Simulation summary

We ran PET-OMAD-S (machine-learned potential) on Ba3Mg3In2Ga (P-62m) and found that its incompressibility is 26 GPa.

When Ga1 Mg3 Sn4 (Pmmm) ((001)-plane biaxial strain: +1%, cell clamped out of plane) is calculated with r2SCAN meta-GGA, the nearest-neighbor distance averaged over all atoms is 3.148 angstrom, the min. Ga–1NN distance is 3.148 angstrom and the distance from Ga to its farthest first-shell neighbor is 3.246 angstrom.

When Al2 Mo2 Ta1 W3 (C2) is calculated with r2SCAN meta-GGA, the N(E) within ~0.2 eV of EF is 0.297 states/eV per atom.

When Fe3 Hf4 Mn1 (P4/mmm) (4 GPa) is calculated with DFT (PBEsol), the net magnetic moment μ is 0.0 μB per atom.

We ran r2SCAN meta-GGA on Ag2 Cd1 Se2 Sn1 Te2 (Aem2) and found that its volume is 31 Å³ per atom.

When C12H4I4O2S4 (P-1) (+1% biaxial strain in the (100) plane, other dimensions held) is calculated with r²SCAN+rVV10, the E_strained − E_unstrained is 0.335 meV per atom and the half-trace of the in-plane stress tensor (compression negative) is 0.316 GPa.

We ran r²SCAN+rVV10 on Cr1 Ni2 S4 (I-42m) and found that its N(E) within ~0.2 eV of EF is 0.860 states/eV per atom.

We ran DFT-LDA on dimorphite (tetraarsenic trisulfide) (Pnma) (ε_biax = -0.5% in the (001) plane) and found that its theoretical E_gap is 2.0 eV.

We ran rev-vdW-DF2 on 1T-hafnium diselenide (-1.5% strain applied along the [0001] axis) and found that its theoretical minimum vertical band gap is 1.307 eV. Experiment gives unstrained HfSe2 (1T, P-3m1) a smallest direct gap of 2.02 eV (reflectivity).

We ran PET-OMAD-S (machine-learned potential) on Ag1 In3 (Pmmn) (remark: doubtful: it relaxed to a cell whose proportions differ from the given one's by over 8%) and found that its formation enthalpy is 0.0 eV/atom.

When Fe2Pt2PdNi (P4mm) is calculated with PET-OMat-S (machine-learned potential), the elastic stiffness c44 is 146.5 GPa, the Poisson's ratio νH in the Hill approximation is 0.243, the polycrystalline longitudinal elastic wave velocity vl is 4.944 km/s, the polycrystalline shear wave velocity is 2.882 km/s and the Debye characteristic temperature from elastic data is 404.6 K.

When α-Ga2O3 (R-3c) (+4.5% shear strain between [11-20] and [1-100]) is calculated with HSE06 hybrid DFT, the theoretical minimum vertical band gap is 4.709 eV and the median energy of optical transitions is 11.89 eV. Experiment gives unstrained Ga2O3 (α (corundum), R-3c) a smallest direct gap of 5.3 eV.